First-principles data

With r²SCAN, we obtain for Yb2O2S (ytterbium oxysulfide) in #164 (at 12 gigapascals) a volume of 14 Å³/atom.
Calculations on Hf3Pt2FeAl3 in P-62m with PBEsol (remark: doubtful) yield a density of states within about 0.2 eV of the Fermi level of 0.491 states/eV per atom.
Calculations on Pt2YGe2 in #139 with PBEsol yield a density of states within about 0.2 eV of the Fermi level of 0.548 states/eV per atom.
Calculations on CBr3F in Pnma with PET-MAD-S 1.6+D3(BJ) (machine-learned potential) yield a volume of 26 Å³/atom.
Calculations on Ge4SeTe3 in Pm with B1WC (remark: doubtful: the step to a band edge, which was taken from another method's bands, may not hold here) yield a theoretical smallest direct gap of 0.922 eV.
With SCAN+rVV10, we obtain for rutile lead dioxide (+3% equibiaxial strain in (001)) a volume of 14 Å³/atom. As measured, unstrained PbO2 (P42/mnm) has a volume of 13.87 Å³/atom (diffraction).
With TM, we obtain for Pt2Fe5 in #12 (remark: doubtful: it includes the strain energy of another functional's geometry) a formation energy of -0.1 eV/atom.
Calculations on BiScNa2Se2S2 in #10 (+1% equibiaxial strain in (001)) with r²SCAN yield a hole mass (harmonic mean over directions) of 0.440 m_e, a median energy of the optical transitions of 4.543 eV, an energy relative to the unstrained cell of 1.618 meV/atom and a mean in-plane stress, positive in tension of 1.086 GPa.
With r²SCAN, we obtain for MgHg3STe3 in #160 a lowest optical phonon at the zone centre (negative if imaginary) of 14.03 cm⁻¹.
With rev-vdW-DF2, we obtain for Sn3SeTe2 in #164 (in the Ge3SeTe2 lattice) (remark: doubtful: differences from other cells or methods may come from unequal k-meshes, smearings or other settings) a bulk modulus of 86 GPa.
With HSE06, we obtain for Ti3Pd5 in P4/mmm (at 10 GPa) a density of states within about 0.2 eV of the Fermi level of 0.448 states/eV per atom.
With PBEsol, we obtain for AlCr2Ta2C3 in #194 (-0.5% equibiaxial strain in (0001)) a strain normal to the (0001) plane of 0.356 %.
With mBEEF, we obtain for Mo8V in #139 a density of states within about 0.2 eV of the Fermi level of 0.524 states/eV per atom.
Calculations on VMnIrAu in Pmmm with PBEsol (remark: doubtful) yield an elastic Debye temperature of 402.6 K.
Calculations on InB3N4 in #38 with r²SCAN yield a hole mass (harmonic mean over directions) of 0.599 m_e.
With MACE-MPA-0 (machine-learned potential), we obtain for CrAgNi2 in F222 a shear modulus (Hill average) of 53.03 GPa, a Young's modulus (Hill average) of 139.7 GPa, a highest zone-centre vibration of the computed cell of 246.7 cm⁻¹, a Poisson's ratio (Hill average) of 0.317, a longitudinal speed of sound in a polycrystal of 4.809 km/s and a transverse speed of sound in a polycrystal of 2.489 km/s.
Calculations on Al3NiPd2Zr3 in #189 (uniaxially strained by +0.5% along [11-20]) with PBEsol yield a density of states within about 0.2 eV of the Fermi level of 0.472 states/eV per atom, an energy relative to the unstrained cell of 0.142 meV/atom and a uniaxial stress, positive in tension of 0.717 GPa.
Calculations on Al2NiCuCo4 in #65 with PBEsol yield a magnetic moment of 0.6 μB/atom.
With PBEsol, we obtain for Sn2PdNi9 in #123 a density of states within about 0.4 eV of the Fermi level of 1.249 states/eV per atom, a spin polarisation near the Fermi level of -21.82 % and a largest spin moment on one atom of 0.469 μB.
Calculations on NiPt2Co2 in #44 with SCAN+rVV10 yield a density of states within about 0.2 eV of the Fermi level of 0.869 states/eV per atom, a spin polarisation near the Fermi level of -64.24 % and a largest spin moment on one atom of 2.064 μB.
With r²SCAN, we obtain for LuYH2O2S2 in #6 (+2.4% equibiaxial strain in (001)) an onset of strong absorption (10 per μm) of 4.020 eV, a reflectance at 589 nm of 15.31 %, a refractive index at 589 nm of 2.285, an extinction coefficient at 589 nm of 0.000 and an extinction coefficient at 193 nm of 1.287.
Calculations on In3AlSb4 in C2/c with optPBE-vdW (remark: doubtful: it includes the strain energy of another functional's geometry) yield a formation energy of 0.0 eV/atom.
With SevenNet-l3i5 (machine-learned potential), we obtain for SnZrTiS6 in #148 (R-3 ordering, 0% unlike pairs) (remark: doubtful: it includes the strain energy of another functional's geometry) an energy relative to the R3 order of -7.018 meV/atom.
With HSE06, we obtain for Ti2SnSrO6 in #146 (at 4 gigapascals) a theoretical smallest direct gap of 3.191 eV.